[PBE+D3(BJ)] MgZn2O3 (Cmc21): computed band gap = 1.52 eV [expt.: MgZn2O3 (alloy, P63mc): band gap = 3.99 eV (film, optical transmission)]
[DFT (r2SCAN)] orthorhombic AlPbCuAs2 (Pmmm, No. 47): computed band gap = 0.00 eV